At the MS2 level, O12 Sb6 Te1 in R-3 shows a ΔEf of -1.36 eV atom⁻¹. At the SOGGA level, the molybdenum tungsten germanide Mo2WGe2 in P4/mbm shows a ΔEf of 0.07 eV atom⁻¹. At the PBEsol level, the rubidium barium cadmium sulfide Rb2BaCd2S4 in C2/m shows a ΔEf of -1.17 eV atom⁻¹. At the PET-OMat-S (machine-learned potential) level, As1 Ba3 Br2 Cl1 in P4/mmm shows a ΔEf of -2.01 eV atom⁻¹. At the PET-OMat-S (machine-learned potential) level, the yttrium ruthenium phosphide YRu2P2 in P4/nmm shows a ΔEf of -0.95 eV atom⁻¹. At the PBEsol level, Mn5Au3 in P4/mmm (remark: not the ground state) shows a ΔEf of 0.23 eV atom⁻¹. According to r2SCAN, Mo2InC in R3m has a ΔEf of -0.05 eV atom⁻¹. According to TM, AgGa5 intermetallic in I4/mcm (remark: doubtful: it includes the strain energy of another functional's geometry) has a ΔEf of 0.03 eV atom⁻¹. According to r2SCAN+D3(BJ), the indium gallium zinc oxide InGaZnO4 in R3m has a ΔEf of -1.91 eV atom⁻¹. At the mBEEF level, CdGe3Se2Te2 in R3m (remark: doubtful: it includes the strain energy of another functional's geometry) shows a ΔEf of -0.11 eV atom⁻¹. At the HSE06 level, ScPt6Zn in P4/mmm shows a ΔEf of -0.84 eV atom⁻¹. According to WC, Ag2 Cu1 Nb1 S3 Te1 in Cc (remark: doubtful: it includes the strain energy of another functional's geometry) has a ΔEf of -0.41 eV atom⁻¹. At the HSE06 level, the thallium gallium fluoride TlGaF6 in R-3 shows a ΔEf of -2.32 eV atom⁻¹. According to HSE06, Ge1 Li2 Se4 Zn1 in I-42m has a ΔEf of -0.89 eV atom⁻¹. At the r2SCAN level, Br2 Fe2 O4 Sr3 in I4/mmm shows a ΔEf of -2.29 eV atom⁻¹. According to HSE06, NiAg intermetallic in Pmma (remark: doubtful: it includes the strain energy of another functional's geometry) has a ΔEf of 0.15 eV atom⁻¹. At the PBEsol level, Co4Pt5In intermetallic in P4/mmm shows a ΔEf of -0.07 eV atom⁻¹. At the LDA level, C10H10Br4N2Zn in P21/c (remark: doubtful: it includes the strain energy of another functional's geometry) shows a ΔEf of -0.31 eV atom⁻¹. According to r2SCAN, TaNbNiAl intermetallic in F-43m has a ΔEf of 0.05 eV atom⁻¹. According to SevenNet-0 (machine-learned potential), the lithium gold fluoride Li3AuF6 in R3 has a ΔEf of -2.11 eV atom⁻¹. According to HSE06, Hf3Sn intermetallic in Pm-3m has a ΔEf of -0.25 eV atom⁻¹. At the LDA level, CH2N4 in P1 (remark: doubtful: it includes the strain energy of another functional's geometry) shows a ΔEf of -0.08 eV atom⁻¹. As measured, it has a formation enthalpy of 237.1 kJ/mol (quoted from the NIST WebBook). According to BLYP, MgInSnBi in P4mm has a ΔEf of 0.00 eV atom⁻¹. At the HSE06 level, Pt4Ni3Sn intermetallic in I4/mmm (spins ferromagnetic) (remark: doubtful: it includes the strain energy of another functional's geometry) shows a ΔEf of -0.42 eV atom⁻¹.